Computed values

compound	symmetry	system	theory	remark	result	lab value
Ge3N4	I-43d	S atom occupying a N lattice site, 1 in 16	PBE	doubtful	substitution energy 2.27 eV	-
(010) MnFeP2 surface	Pmn21	10.4 Å film	PBEsol	-	work function 4.93 eV	-
GaTe	R3m	atomically thin sheet, 1 layer	PBE+D3(BJ)	-	cleavage energy 0.32 J/m2	-
ScGaGeSiO7	P1	-	rSCAN	doubtful: it includes the strain energy of another functional's geometry	formation energy -2.70 eV/atom	-
(110) L21 Ni2MnSn surface	-	4.3 Å film	LDA	-	work function 4.47 eV	-
TaWS2Se2	P-6m2	Nb atom occupying a Ta lattice site, 1 in 4	PET-MAD-S 1.6 (machine-learned potential)	doubtful: it includes the strain energy of another functional's geometry	substitution energy -0.04 eV	-
(001) rock salt SnAs surface	-	14.3 Å film	RPBE+D3	-	theoretical band gap 0.00 eV	-
PtCo3Al4	P4/mmm	-	PBE	-	density 8.041 g/cm³; mean distance to the nearest neighbour 2.503 Å; lattice constant a 2.827 Å; lattice constant c 12.40 Å; mean distance from Co to its 8 nearest neighbours 2.475 Å	-
TaVH	Cm	(010) surface, 8.0 Å film	PBEsol	-	distance between the film's outermost nuclei 6.969 Å; shortest distance between two atoms 1.736 Å	-
(10-10) KAgBr2 surface	P-3m1	3.7 Å film	PW91	-	theoretical band gap 2.62 eV	-
FeNiB	-	film with its surfaces parallel to the (010) planes, about 8 Å thick ({100} on the underlying tetragonal axes), with Mn for the outermost Fe	PBE	-	magnetic moment 0.95 μB/atom	-
ZnPS3	C2/m	atomically thin sheet, 2 layers	PBEsol+D3	-	hole mass (harmonic mean over directions) 0.468 m_e	-
ZrN	P63/mmc	-	PET-OMat-S (machine-learned potential)	-	volume 12.6 Å³/atom	ZrN (Fm-3m): volume 11.99 Å³/atom (diffraction)
Ga2PAs	Pm	Ge atom occupying an As lattice site (site 1 of 3), 1 in 6	rSCAN	-	theoretical widest gap near the Fermi level 1.091 eV; theoretical gap between filled and empty levels 0.000 eV	undoped Ga2PAs (alloy, F-43m): band gap 2.0 eV (300 K)
(11-20) NiPt surface	R-3m	8.1 Å film	PBE	-	density of states within about 0.2 eV of the Fermi level 1.651 states/eV per atom; spin polarisation near the Fermi level -63.87 %; largest spin moment on one atom 0.919 μB	-
Ta2NbN3	Pmc21	neutral interstitial B, 24-atom cell, from the pure elements	PET-MAD-S 1.6 (machine-learned potential)	-	formation energy 3.34 eV	-